| Formula | Space group | experiment | Functional | Result |
|---|---|---|---|---|
| Cs₂MnP₂O₇ | Cm, no. 8 | - | HSE06 | energy of formation -2.34 eV per atom |
| MgSiAs₂ | Pna2₁, no. 33 | MgSiAs2 (I-42d): band gap = 1.83 eV | r2SCAN | calculated band gap 1.77 eV |
| BAsO3 | R3c | - | HSE06 | calculated least direct gap 5.37 eV |
| Ta₂WC₂ | I4/mmm, no. 139 | - | r2SCAN | shear modulus 165.4 GPa; Young's modulus 421 GPa |
| Cs4PdSn4 | P42/n | - | PBE | energy of formation -0.33 eV per atom |
| NaVTeO₆ | P2₁, no. 4 | - | r2SCAN | net moment 0.00 μB per atom |
| Sr₄NI₅ | C2/m, no. 12 | - | HSE06 | calculated least direct gap 3.17 eV |
| Li₅BeAsS₂ | P3m1, no. 156 | - | r2SCAN | energy of formation -1.16 eV per atom |
| TcOF₂ | Cc, no. 9 | - | r2SCAN | largest atomic moment 1.20 μB; magnetisation 0.00 T; lead of parallel spins over the best other order -340 meV per magnetic atom |
| LaCuO(BO₃) | P6̄, no. 174 | - | r2SCAN | calculated least direct gap 1.55 eV |
| NaF₃ | R3̄m, no. 166 | - | r2SCAN | density 2.18 g/cm³; cohesive energy 2.39 eV/atom |
| K₃CrMn₂P₃ | Pmmn, no. 59 | - | r2SCAN | net moment 0.00 μB per atom |